Computed values

formula, space group, system, theory, remark, result, experiment
ZrCrAgTe4, P2/m, -, DFT-PBEsol, -, largest spin moment on one atom 3.022 μB, -
GdAu4C4, P42/nnm, -, PBE+U, -, largest spin moment on one atom 7.010 μB, -
NiCoCuF6, P4_2nm, -, DFT-r2SCAN, -, largest spin moment on one atom 2.770 μB, -
ZnMn2O4, I41/amd, +2.4% uniaxial strain along [001], DFT-PBE, not the ground state, largest spin moment on one atom 3.827 μB, -
TaCr3CsO9, Pmn2_1, -, DFT-r2SCAN, -, largest spin moment on one atom 2.370 μB, -
Mn4Se3Te, Pmm2, -, DFT (LDA), -, largest spin moment on one atom 3.885 μB, -
CsGeVO4, Pnma, -, DFT-r2SCAN, -, largest spin moment on one atom 1.810 μB, -
ZnGdPO, R-3m, +1% [1-100] uniaxial strain, DFT-PBEsol, -, "largest spin moment on one atom 6.763 μB; energy relative to the unstrained cell 0.771 meV/atom; uniaxial stress, positive in tension 1.589 GPa", -
MnBr2, C2/m, -, vdW-DF-C09, -, largest spin moment on one atom 4.422 μB, "MnBr2 (trigonal, P-3m1): ordered moment 5 μB (for Mn, 1.35 K)"
NaMnGeO4, Cmcm, -, DFT-r2SCAN, -, largest spin moment on one atom 3.770 μB, -
Li8Cu3Co2O10, Cm, -, DFT-r2SCAN, -, largest spin moment on one atom 1.780 μB, -
CrFeTl2F7, Imma, -, DFT-r2SCAN, -, largest spin moment on one atom 3.750 μB, -
InCrV2O8, C2/m, "-3% biaxial strain in the (001) plane, other dimensions held", DFT-PBEsol, -, "largest spin moment on one atom 2.607 μB; energy relative to the unstrained cell 18.61 meV/atom; mean in-plane stress, positive in tension -7.792 GPa", -
MnGa, Pm-3m, -, DFT-PBE, not the ground state, largest spin moment on one atom 2.560 μB, -
2H-MnBaO3, P6_3/mmc, magnetic ordering: ferromagnetic, DFT-r2SCAN, -, largest spin moment on one atom 2.802 μB, "MnBaO3 (P63/mmc): ordered moment 1.31 μB (for Mn, 1.7 K, neutron powder diffraction)"
Mo3VTe8, P-6m2, -, DFT-PBE, -, largest spin moment on one atom 0.883 μB, -
TaPb2FeO6, Fm-3m, +2% biaxial strain parallel to (111), DFT-PBEsol, doubtful, largest spin moment on one atom 4.005 μB; energy relative to the unstrained cell -43.91 meV/atom, "unstrained TaPb2FeO6 (alloy, R3m): ordered moment 3.08 μB (for Fe, 10 K, neutron powder diffraction)"
FeLiC2O6, R32, -, DFT-PBEsol, -, largest spin moment on one atom 3.978 μB, -
Ta2V3Si, P63/mmc, -, DFT-PBE, -, largest spin moment on one atom 0.000 μB, -
CoK3F6, Fm-3m, +1.5% biaxial strain parallel to (001), rSCAN, -, largest spin moment on one atom 3.240 μB, -
VTiO4, -, "isolated sheet, in-plane uniaxial ε = +1.5%, ⊥ shortest lattice translation", DFT-HSE06, -, largest spin moment on one atom 0.965 μB, -
Ni3Li2C, P4_332, -, DFT-PBE, -, largest spin moment on one atom 0.000 μB, -
Fe3S4, F-43m, -, DFT-r2SCAN, -, largest spin moment on one atom 1.640 μB, "Fe3S4 (Fd-3m): ordered moment 3.25 μB (for Fe, on the octahedral site, the larger of the two, at 10 K, by neutron powder diffraction)"
KCoF3, P4/mmm, +0.8% uniaxial strain along [110], DFT-PBEsol, -, "largest spin moment on one atom 2.519 μB; energy relative to the unstrained cell 0.175 meV/atom; uniaxial stress, positive in tension 0.703 GPa", "unstrained KCoF3 (P4/mmm): ordered moment 3.33 μB (powder, for Co, neutron diffraction)"
NiPS3, C2/m, "uniaxially strained by +1% along [100], zero transverse strain", DFT (LDA), -, largest spin moment on one atom 0.898 μB, "unstrained NiPS3 (monoclinic layered honeycomb, C2/m): ordered moment 1.05 μB (for Ni, quoted from earlier experiment)"
Cr3Fe2Si3, Ibam, -, DFT-PBE, -, largest spin moment on one atom 1.350 μB, -
AlFeF5, Immm, +2.25% [010] uniaxial strain, PBE+U, -, largest spin moment on one atom 3.382 μB, -
TlGd2Si3, Fddd, -, PBE+U, -, largest spin moment on one atom 6.940 μB, -
VMoTe4, P-6m2, -1.5% biaxial strain parallel to (0001), DFT-r2SCAN, -, largest spin moment on one atom 1.179 μB, -
CoMgO2, Pmn2_1, -, DFT-HSE06, not the ground state, largest spin moment on one atom 2.518 μB, -
FeNa4O3, Cc, -1% [001] uniaxial strain, DFT-r2SCAN, -, "largest spin moment on one atom 3.488 μB; energy relative to the unstrained cell 0.289 meV/atom; uniaxial stress, positive in tension -0.620 GPa", -
MnCr2Li6F18, P-3m1, -, DFT-r2SCAN, -, largest spin moment on one atom 2.840 μB, -